{"compound": "Si2W3", "space_group": "P4/mbm, tetragonal", "method": "DFT-PBEsol", "E_f [eV per atom]": -0.05}
{"compound": "MgAl2O4 spinel", "space_group": "Fd-3m", "system": "-1.2% uniaxial strain along [111]", "method": "DFT (LDA)", "computed band gap E_g [eV]": 5.32}
{"compound": "CaMn2O8", "space_group": "P-3m1, trigonal", "method": "rVV10", "remark": "doubtful", "hole effective mass (harmonic mean over directions) [m_e]": 2.690}
{"compound": "BaSrBi2O2Te3", "space_group": "Cm", "method": "DFT (r2SCAN)", "lowest zone-center optical phonon frequency (negative if imaginary) [cm⁻¹]": 42.78}
{"compound": "CuBS2", "space_group": "I-42d", "experiment": "a = 5.044, c = 8.947 Å (powder X-ray diffraction)", "method": "DFT (r2SCAN)", "lattice parameter a [Å]": 4.987, "cell length c [Å]": 9.043, "volumetric mass density [g/cc]": 4.089, "⟨d_NN⟩ [Å]": 2.027, "mean Cu–neighbor distance (4 nearest neighbors) [Å]": 2.262}
{"compound": "GaN5Sc4", "space_group": "I4/m, tetragonal", "method": "DFT (r2SCAN)", "remark": "doubtful", "average electron effective mass [m_e]": 0.36}
{"compound": "Sc2NbVSi2", "space_group": "P-4m2", "method": "optB88-vdW", "remark": "doubtful", "mean atomic volume [Å^3/atom]": 17.5}
{"compound": "InAsO2", "space_group": "R-3m", "method": "DFT (r2SCAN)", "lowest zone-center optical phonon frequency (negative if imaginary) [cm⁻¹]": -148.8}
{"compound": "Br4In3Tl", "space_group": "Cmmm, orthorhombic", "method": "DFT (r2SCAN)", "remark": "without LO-TO splitting", "maximum zone-center phonon frequency (no LO-TO splitting) [cm⁻¹]": 95}
{"compound": "AuInPtSr", "space_group": "R3m, rhombohedral", "method": "AM05", "computed band gap E_g [eV]": 0.00}
{"compound": "Si3Sn", "space_group": "P-3m1, trigonal", "method": "DFT (r2SCAN)", "remark": "doubtful: the gap is so narrow that the bands may be crossed or inverted", "computed band gap E_g [eV]": 0.11}
{"compound": "In3BN3P", "space_group": "P3m1", "method": "PBEsol+D3", "mean atomic volume [Å^3/atom]": 14.7}
{"compound": "AgCdCuSnTe4", "space_group": "I-4, tetragonal", "method": "DFT-PBEsol", "E_f [eV per atom]": -0.16}
{"compound": "F6NiPRb", "space_group": "P3, trigonal", "method": "DFT-PBEsol", "E_f [eV per atom]": -2.09}
{"compound": "OsV", "space_group": "Pm-3m, cubic", "method": "hybrid DFT (HSE06)", "mean atomic volume [Å^3/atom]": 13.4}
{"compound": "Ba2OS3Ti", "space_group": "Immm, orthorhombic", "system": "on the lattice of Ba2HfOS3", "method": "PBEsol+U", "remark": "without LO-TO splitting", "maximum zone-center phonon frequency (no LO-TO splitting) [cm⁻¹]": 338}
{"compound": "L10 IrTa", "system": "+1.5% uniaxial strain along [100], other dimensions held", "method": "PBEsol+SOC", "computed band gap E_g [eV]": 0.00}
{"compound": "Cd3S5SeZn3", "space_group": "P3m1, trigonal", "method": "B1WC", "computed min. direct gap [eV]": 2.160}
{"compound": "InMgRhZr", "space_group": "F-43m, cubic", "method": "DFT-PBEsol", "mean atomic volume [Å^3/atom]": 18.2}
{"compound": "CdHg2S4Zn", "space_group": "Cm, monoclinic", "method": "rev-vdW-DF2", "E_f [eV per atom]": -0.52}
{"compound": "Lu2PdAl6", "space_group": "P-3m1", "method": "DFT-PBEsol", "mean atomic volume [Å^3/atom]": 18.0}
{"compound": "C2InMo4Zn", "space_group": "P-6m2, hexagonal", "method": "DFT (LDA)", "computed band gap E_g [eV]": 0.00}
{"compound": "C2InO6Rb", "space_group": "R-3, rhombohedral", "method": "DFT (r2SCAN)", "volumetric mass density [g/cc]": 3.768, "⟨d_NN⟩ [Å]": 1.530, "lattice parameter a [Å]": 4.985, "cell length c [Å]": 19.68, "avg. NN distance at the In site (6 neighbors) [Å]": 2.156}
{"compound": "Cd2ClI5Mn", "space_group": "Cm, monoclinic", "system": "+1.5% uniaxial strain along [100]", "method": "r2SCAN+rVV10", "remark": "without LO-TO splitting", "maximum zone-center phonon frequency (no LO-TO splitting) [cm⁻¹]": 194}
{"compound": "Hg3S2Se", "space_group": "Immm, orthorhombic", "method": "WC", "N(E) within ~0.2 eV of E_F [states/eV per atom]": 0.451}
{"compound": "wurtzite SZn", "experiment": "volume = 19.81 Å³/atom (diffraction)", "method": "PET-OMat-S (machine-learned potential)", "mean atomic volume [Å^3/atom]": 20.2}
{"compound": "CdHfO3", "space_group": "R-3, rhombohedral", "method": "r2SCAN+rVV10", "computed band gap E_g [eV]": 3.58}
{"compound": "VSi2", "space_group": "Fddd", "system": "-1.5% biaxial strain in the (100) plane", "method": "vdW-DF2", "remark": "without LO-TO splitting", "maximum zone-center phonon frequency (no LO-TO splitting) [cm⁻¹]": 453}
{"compound": "Mn3Nb2Ti", "space_group": "P4/mmm, tetragonal", "method": "PET-OMat-S (machine-learned potential)", "remark": "without LO-TO splitting", "maximum zone-center phonon frequency (no LO-TO splitting) [cm⁻¹]": 316}
{"compound": "BaCdAu2Ga", "space_group": "I-4m2", "method": "DFT (r2SCAN)", "volumetric mass density [g/cc]": 9.623, "⟨d_NN⟩ [Å]": 2.904, "lattice parameter a [Å]": 4.563, "avg. NN distance at the Cd site (4 neighbors) [Å]": 2.749}
{"compound": "GeRu", "space_group": "Pm-3m, cubic", "method": "rSCAN", "mean atomic volume [Å^3/atom]": 13.6}
{"compound": "F6InNaSr", "space_group": "P312, trigonal", "method": "MS-PBEl", "average electron effective mass [m_e]": 0.66}